Li2AgI3 (space group P-3m1)
functional: DFT-HSE06
theoretical min. direct gap: 3.99 eV

NbV3O4 (space group P2)
functional: r2SCAN+U
volumetric mass density: 6.26 g cm⁻³
decomposition energy ΔE$_d$ (compound minus competing phases): 214 meV/atom

CaFe2HgAs2 (space group P4mm)
functional: DFT-r2SCAN
magnetic moment per atom: 0.0 Bohr magnetons per atom

LaCuOSe (lanthanum copper oxyselenide) (space group P4/nmm, no. 129)
functional: r2SCANh
atomic volume: 18 Å³/atom
experimental value: volume = 18.19 Å³/atom (diffraction)

Nd$_4$Te$_3$S$_4$ (space group C2/m, no. 12)
functional: DFT-PBE
remark: 4f moments left out
magnetic moment per atom: 0.0 Bohr magnetons per atom

Cu$_2$BaAs$_4$ (space group I4/mmm, no. 139)
functional: r2SCAN+rVV10
heat of formation: -0.4 eV per atom

Ga$_2$Mn$_2$Th (space group I4/mmm, no. 139)
functional: DFT-r2SCAN
volumetric mass density: 8.32 g cm⁻³
crystal binding energy relative to isolated atoms: 4.09 eV per atom
electronic density of states at the Fermi level N(E$_F$): 0.419 per eV per atom

CoAgF$_5$ (space group P2/m, no. 10)
functional: r2SCAN+U
volumetric mass density: 4.42 g cm⁻³
decomposition energy ΔE$_d$ (compound minus competing phases): 22 meV/atom